{"formula": "Li3BiO4", "sg": "P2/c", "xc": "GGA-PBEsol", "volume per atom [Å³ per atom]": 10.2}
{"formula": "B2SbAs", "sg": "Cm", "case": "Cm order with 56% unlike pairs", "xc": "PET-MAD-S 1.6 (machine-learned potential)", "ΔE_f [eV atom⁻¹]": 0.16}
{"formula": "Li2NbVSe4", "sg": "P-6m2", "xc": "GGA-PBEsol", "harmonic mean of the directional hole effective masses [m_e]": 0.973, "Hill shear modulus [GPa]": 50.73, "VRH-averaged elastic modulus E [GPa]": 123.2, "elastic tensor component C11 [GPa]": 159.1, "elastic tensor component C12 [GPa]": 41.36}
{"formula": "3R-AgInO2", "case": "+3.38% shear strain between [1-100] and [11-20]", "xc": "SCAN", "theoretical band gap E_g [eV]": 0.60, "measured": "AgInO2 (R-3m): optical gap = 2.1 eV (from a Tauc plot, at an unstated temperature, by diffuse reflectance, on a powder)"}